First-principles data

Q: What does PBEsol give for a neutral aluminum vacancy (site 3 of 5) in ordered In0.125Al0.875N (space group Cm) (32-atom simulation cell)?
A: The calculated widest gap near the Fermi level is 1.843 eV and the calculated gap between filled and empty levels is 0.032 eV.

Task: estimate the HSE06 result for monazite-type LaAsO4.
Answer: calculated widest gap near the Fermi level 6.408 eV and calculated gap between filled and empty levels 6.408 eV

Q: What does HSE06 give for hexagonal WO3 (space group P6/mmm)?
A: The calculated widest gap near the Fermi level is 1.750 eV and the calculated gap between filled and empty levels is 1.750 eV.
Experimentally, WO3 (P6/mmm) has a band gap of 2.81 eV (nanostructure, UV-vis diffuse reflectance).

Task: estimate the r2SCAN result for Rb3AuBr2 (space group I4/mmm).
Answer: calculated widest gap near the Fermi level 3.275 eV and calculated gap between filled and empty levels 3.275 eV

Task: estimate the r²SCAN+D3(BJ) result for fluorine replacing oxygen in rutile GeO2 (space group P42/mnm) (dopant: F, 25%).
Answer: calculated widest gap near the Fermi level 0.259 eV and calculated gap between filled and empty levels 0.000 eV
In the lab, undoped GeO2 (rutile, P42/mnm) shows a band gap of 4.68 eV (10 K, optical absorption).

Q: What does HSEsol give for PbCdSeTe (space group P1)?
A: The calculated widest gap near the Fermi level is 0.779 eV and the calculated gap between filled and empty levels is 0.779 eV.

Q: What does r2SCAN give for chlorine replacing sulfur (site 5 of 5) in HgZn5S5Se (space group P3m1) (1 of 20 replaced)?
A: The calculated widest gap near the Fermi level is 1.049 eV and the calculated gap between filled and empty levels is 0.000 eV.

Task: estimate the r²SCAN+D3(BJ)-ATM result for TiSn3S2Se6 (space group P3m1).
Answer: calculated widest gap near the Fermi level 0.286 eV and calculated gap between filled and empty levels 0.286 eV

Task: estimate the r²SCAN+rVV10 result for a neutral cadmium vacancy in ordered Mg0.5Cd0.25Zn0.25Te (space group I-42m) (32-atom simulation cell) (remark: doubtful: the moment doesn't fit the electron count, so bands are partly filled on this k-mesh).
Answer: calculated widest gap near the Fermi level 1.609 eV and calculated gap between filled and empty levels 0.000 eV

Q: What does r2SCAN give for a neutral zinc-on-titanium antisite (site 2 of 2) in MnZnTi2O6 (space group R3) (40-atom simulation cell)?
A: The calculated widest gap near the Fermi level is 0.732 eV and the calculated gap between filled and empty levels is 0.387 eV.

Task: estimate the r2SCAN result for beryllium replacing tin in Cu2ZnSnS4 (space group I-4) (1 of 4 replaced) (remark: doubtful: the moment doesn't fit the electron count, so bands are partly filled on this k-mesh).
Answer: calculated widest gap near the Fermi level 0.606 eV and calculated gap between filled and empty levels 0.000 eV

Q: What does HSE06 give for Zn substituting for Cd in Mg2CdSe2Te (space group Cm) (1 in 6)?
A: The calculated widest gap near the Fermi level is 2.816 eV and the calculated gap between filled and empty levels is 2.816 eV.